We ran rSCAN on ScSe (P6$_3$/mmc, #194) and found that its density of states N(E) averaged over approximately E$_F$ ± 0.2 eV is 0.470 states/eV per atom.
When LaNiIn$_2$Si (Imm2, #44) is calculated with r2SCAN, the density of states N(E) averaged over approximately E$_F$ ± 0.2 eV is 0.268 states/eV per atom.
We ran r2SCAN+rVV10 on ZrTi2Se6 (R-3) and found that its density of states N(E) averaged over approximately E$_F$ ± 0.2 eV is 0.126 states/eV per atom.
When LaAg$_2$ (I4/mmm, #139) is calculated with optB88-vdW, the density of states N(E) averaged over approximately E$_F$ ± 0.2 eV is 0.669 states/eV per atom and the Fermi velocity averaged over the Fermi surface is 4.629 10⁵ m/s.
We ran vdW-DF-cx on WVSiGe (Pmm2, #25) and found that its density of states N(E) averaged over approximately E$_F$ ± 0.2 eV is 0.658 states/eV per atom.
When Zr6Al2P (P-62m) is calculated with r2SCAN, the density of states N(E) averaged over approximately E$_F$ ± 0.2 eV is 0.901 states/eV per atom.
When B2 CoAl (Pm$\bar{3}$m, #221) is calculated with LDA, the density of states N(E) averaged over approximately E$_F$ ± 0.2 eV is 0.465 states/eV per atom and the Fermi velocity averaged over the Fermi surface is 3.228 10⁵ m/s.
When Si4C3Ge (Pmm2) (at 6 GPa) is calculated with PBEsol, the density of states N(E) averaged over approximately E$_F$ ± 0.2 eV is 0.100 states/eV per atom.
We ran r2SCAN on Sc$_6$Al$_2$CN (Fm$\bar{3}$m, #225) and found that its density of states N(E) averaged over approximately E$_F$ ± 0.2 eV is 0.316 states/eV per atom.
When CaPtAs (P$\bar{6}$m2, #187) (on the lattice of LaPtAs) is calculated with WC, the density of states N(E) averaged over approximately E$_F$ ± 0.2 eV is 0.482 states/eV per atom and the Fermi velocity averaged over the Fermi surface is 5.825 10⁵ m/s.
When Co2Ga2Ge (P-3m1) is calculated with r2SCAN, the density of states N(E) averaged over approximately E$_F$ ± 0.2 eV is 0.634 states/eV per atom, the Drude plasma energy ħω_p averaged over directions is 4.761 eV, the intraband plasma energy for polarisation parallel to the basal plane is 5.155 eV, the free-carrier plasma energy in the c direction is 3.855 eV, the direction-averaged resistivity scaling figure of merit (ρ$_{0λ}$) is 10.01 10⁻¹⁶ Ω m² and the (ρλ)_ab is 8.510 10⁻¹⁶ Ω m².
When ZrPt$_4$Sn (F$\bar{4}$3m, #216) (on the lattice of ZrNi4Sn) is calculated with r2SCAN, the density of states N(E) averaged over approximately E$_F$ ± 0.2 eV is 0.278 states/eV per atom.
We ran TPSS on HfIn$_3$N$_4$ (Pm$\bar{3}$m, #221) (+1.6% biaxial strain in the (110) plane) and found that its density of states N(E) averaged over approximately E$_F$ ± 0.2 eV is 0.270 states/eV per atom, its strain energy per atom is 4.633 meV/atom and its average in-plane stress (tensile positive) is 4.013 GPa.
We ran HISS on TaW$_3$ (Immm, #71) and found that its density of states N(E) averaged over approximately E$_F$ ± 0.2 eV is 0.282 states/eV per atom, its Fermi velocity averaged over the Fermi surface is 8.318 10⁵ m/s, its Voigt–Reuss–Hill shear modulus is 131.8 GPa, its modulus of elasticity (Hill average) is 346.5 GPa, its ν$_H$ is 0.314 and its aggregate compressional wave velocity V$_P$ is 5.087 km s⁻¹.
We ran r2SCAN+rVV10 on Sr$_2$CuIrIn$_4$ (Amm2, #38) and found that its density of states N(E) averaged over approximately E$_F$ ± 0.2 eV is 0.435 states/eV per atom.
In the lab, Co4N (Pm-3m) shows an ordered moment of 1.43 μB (film, for Co, 300 K, XMCD). When antiperovskite Co$_4$N (+3% biaxial strain in the (111) plane, other dimensions held) is calculated with AM05, the density of states N(E) averaged over approximately E$_F$ ± 0.2 eV is 1.398 states/eV per atom, the DOS spin polarization near E$_F$ is -81.01 %, the maximum spin magnetic moment on a single atom is 1.924 Bohr magnetons, the strain energy per atom is 28.35 meV/atom and the average in-plane stress (tensile positive) is 14.41 GPa.